Calculated properties

compound, symmetry, system, lab value, method, remark, result
Th2S3-type O₃Ti₂, -, -, "a = 7.825, b = 2.851, c = 8.097 Å (powder, X-ray diffraction, on the paper's own axes); O3Ti2 (corundum, R-3c): density = 4.49 g/cm³", PBE, -, lattice constant a 7.878 Å; lattice constant b 2.853 Å; lattice constant c 8.194 Å; density 5.184 g/cm³; mean distance to the nearest neighbour 2.053 Å; shortest distance between two atoms 2.001 Å
AsCr₂Sb(112̄0) surface, #187, film thickness 7.6 Å, -, PBE, -, computed band gap 0.00 eV
GeO₈Si₃, #5, -, -, PBEsol, -, volume 14.7 Å³/atom
AsGeSe, #52, "two-dimensional crystal, 2-layer", -, LDA, -, ionization energy 5.57 eV
Ba₂N, #166, "neutral N-site vacancy (VN), Ba-rich limit, 36-atom supercell", -, PET-OMat-S (machine-learned potential), -, formation energy 0.50 eV
InAlNSb, P3m1, "(11-20) surface, 7.8 Å film", -, PBE+D3, doubtful: it includes the strain energy of another functional's geometry, surface energy 0.31 J/m2
BiSbTe₃, #160, -, -, PBE+D3(BJ), doubtful: the gap is so narrow that the bands may be crossed or inverted, computed band gap 0.06 eV
CuGa₅Se₈, #111, -, -, PBEsol, -, lattice constant a 5.445 Å; lattice constant c 11.06 Å
Ni₂PdSi₈Ti₅, #6, -, -, MACE-MPA-0 (machine-learned potential), -, bulk modulus 123 GPa
C₄GeSi₄Sn, #160, "B substituting for C (BC) (site 3 of 4), doped with 25% boron", -, r2SCAN, -, density of states within about 0.4 eV of the Fermi level 0.112 states/eV per atom
Cu3Au-type MnNi₃(111) surface, -, film thickness 6.2 Å, -, PBE, -, surface energy 2.02 J/m2
SiTi, #65, -, SiTi (Pnma): formation enthalpy = -39.2 kcal/mol (298 K), revPBE, doubtful: it includes the strain energy of another functional's geometry, formation energy -0.50 eV/atom
Hf₃N₅Zr₂, #12, "Nb substituting for Zr (NbZr), substitution level 1/6", -, PBE, -, density of states within about 0.4 eV of the Fermi level 0.333 states/eV per atom
IrAl5Cu, P-6m2, -, -, PBEsol, -, density of states within about 0.4 eV of the Fermi level 0.405 states/eV per atom
MoReS2Te2, Cm, "sheet, 1 layer", -, PBE+D3(BJ), -, density of states within about 0.2 eV of the Fermi level 0.513 states/eV per atom
AlGaO₃, #148, "Pb substituting for Ga (PbGa), substitution level 1/8", -, MACE-MPA-0 (machine-learned potential), -, substitution energy 4.13 eV
vacancy-ordered double perovskite Cl₆Cs₂Ge, #225, "Zr substituting for Ge (ZrGe), substitution level 1/4", -, PBE, -, lattice constant a 10.62 Å; mean distance from the doped site to its 6 nearest neighbours 2.486 Å; change in volume per atom 1.125 %
Al₄TaTi(010) surface, #38, film thickness 3.9 Å, -, PBEsol, -, surface energy 2.00 J/m2
Zr2TiC3, Immm, "(001) surface, 14.6 Å film", -, PBE, -, density of states within about 0.2 eV of the Fermi level 0.279 states/eV per atom
BInP₂(112̄0) surface, #160, film thickness 5.4 Å, -, LDA, -, electron affinity 4.31 eV
Pt4SSe3Te4, P3m1, "neutral Se-on-Pt antisite (site 1 of 4), 36-atom cell, from the pure elements", -, PET-MAD-S 1.6 (machine-learned potential), doubtful: it includes the strain energy of another functional's geometry, formation energy 2.13 eV
AsCoLi, #129, "neutral Co-site vacancy (VCo), supercell of 24 atoms", -, PBEsol, doubtful, density of states within about 0.4 eV of the Fermi level 0.583 states/eV per atom
CoCuSn₂(112̄0) surface, #164, film thickness 8.0 Å, -, LDA, -, work function 4.52 eV
MgO₃Zn₂, #4, "neutral Zn-site vacancy (VZn) (site 1 of 2), supercell of 24 atoms", -, PBE, -, mean outward shift of the defect site's first shell of neighbours 0.192 Å; largest shift of a host atom 0.221 Å
GeSi₅Ta₃(001) surface, #5, film thickness 19.9 Å, -, PBE, -, work function 4.27 eV
COTl₂, #156, -, -, PBE, -, formation energy 0.54 eV/atom
Co₃MgO₄, #10, "Al substituting for Co (AlCo) (site 1 of 2), substitution level 1/12", -, PBEsol, -, density of states within about 0.4 eV of the Fermi level 0.674 states/eV per atom; spin polarisation near the Fermi level -6.33 %; net spin moment of the cell 2.51 μB; largest spin moment on one atom 2.317 μB
Ge₃SSeTe, #156, -, -, LDA, -, computed widest gap near the Fermi level 0.345 eV; computed gap between filled and empty levels 0.345 eV
InGaZnO4, R3m, "Cd substituting for Ga, 1 in 4", -, PBEsol, -, net spin moment of the cell 0.956 μB; largest spin moment on one atom 0.205 μB
AlAs₅GaIn₃(010) surface, #8, film thickness 8.4 Å, -, PBEsol, -, electron affinity 4.03 eV
CsNiCl3-type Br₃CdCs, -, "Sb substituting for Cd (SbCd), substitution level 1/6", -, r2SCAN, -, substitution energy 3.12 eV
Cu₂Sb, #129, "Au substituting for Cu (AuCu) (9-fold site), substitution level 1/16", -, r2SCAN, -, density of states within about 0.4 eV of the Fermi level 0.286 states/eV per atom